crystal; space group; case; theory; remark; result; experiment
rhombohedral Cd4MnS5; R3m; -; DFT-r2SCAN; -; "elastic shear modulus 17 GPa; modulus of elasticity in tension 47 GPa"; -
tetradymite-type Sb2Te2Se; R-3m; -; r2SCAN+rVV10; -; compression modulus 31 GPa; bulk modulus 44 GPa (powder, high-pressure X-ray diffraction)
CsCl-type TiOs (210) surface; -; -; DFT-r2SCAN; -; work function Φ 4.08 eV; -
Nowotny–Juza lithium zinc arsenide; -; -; DFT-r2SCAN; -; "elastic shear modulus 47 GPa; modulus of elasticity in tension 112 GPa"; -
monoclinic GaRuO4; P2_1/c; -; DFT-r2SCAN; -; "elastic shear modulus 97 GPa; modulus of elasticity in tension 256 GPa"; -
MgPt3O6; Cmmm; -; DFT-r2SCAN; -; V/N 11.2 Å^3/atom; -
hexagonal IrSb; P6_3/mmc; compare: mixture; PBEsol against the same mixture relaxed again; -; PBEsol energy relative to the mixture of competing phases 110 meV atom⁻¹; -
SrPd2As2; I4/mmm; -; DFT-r2SCAN; -; "elastic shear modulus 38 GPa; modulus of elasticity in tension 99 GPa"; -
monoclinic Al11O15N; Cm; -; r2SCAN+rVV10; -; "elastic shear modulus 123 GPa; modulus of elasticity in tension 310 GPa"; -
Y3ScO6; Ia-3; -; DFT-HSE06; -; calculated band gap 5.37 eV; -
cubic Ba3LaH8 (211) surface; Pm-3m; -; DFT-r2SCAN; -; E_surf 0.52 J m-2; -
Ge3Si; P-4m2; -; HSE06, with r2SCAN's spin-orbit correction; -; calculated cell absorber Eg 0.84 eV; -
rhombohedral MgTi4Co5; R-3m; -; DFT-PBEsol; -; compression modulus 166 GPa; -
orthorhombic Ti2VO4; Fdd2; -; HSEsol; -; calculated band gap 1.24 eV; -
chalcopyrite lithium thioindate; -; non-spin-polarized; r2SCAN+rVV10; -; V/N 22.5 Å^3/atom; LiInS2 (Pna21): volume 22.43 Å³/atom (diffraction)
monoclinic HfWO4; P2/c; -; DFT-r2SCAN; -; V/N 11.9 Å^3/atom; -
monoclinic GeSi2S6; C2/c; -; DFT-r2SCAN; -; magnetization M 0.00 μ_B/atom; -
spinel Cu2GeO4; I4_1/amd; -; DFT-r2SCAN; -; "ρ_calc 5.79 g/cm³; energy relative to competing phases 42 meV atom⁻¹; atomization energy per atom 4.47 eV/atom"; -
MnNi7; Fm-3m; j: 0.2, double counting: fixed, bands: pbesol, kelvin: 600; PBEsol+DMFT at 600 K with J = 0.2 eV and a fixed double counting, paramagnetic; -; "DMFT spectral gap in the paramagnetic state 0.0 eV; DMFT mass renormalization 1.81; γ_DMFT per f.u. 93.8 mJ/(mol K²); largest long-lived local moment along one axis in paramagnetic DMFT 0.78 μ_B; largest instantaneous local magnetic moment along one axis from DMFT 1.85 μ_B"; -
Tl8S3I2; C2/m; (11-1) surface; r2SCAN+rVV10; -; E_surf 0.28 J m-2; -
cubic lithium tetracyanoborate (111) surface; P-43m; -; DFT-r2SCAN; may be polar; E_surf 0.39 J m-2; -
Ba2SeO5; Pnma; -; DFT-HSE06; -; calculated Eg (direct) 4.52 eV; -
orthorhombic ordered MgTe0.25Se0.75; Pmn2_1; -; r2SCAN+rVV10; -; ΔHf -1.34 eV/atom; -
rock-salt barium oxide; -; -; derived from diffusion Monte Carlo on cohesion (with LDA's fixed nodes) and from the RPA on formation and cohesion (on r2SCAN's orbitals); -; amount by which the random phase approximation underestimates the cohesive energy 0.10 eV/atom; -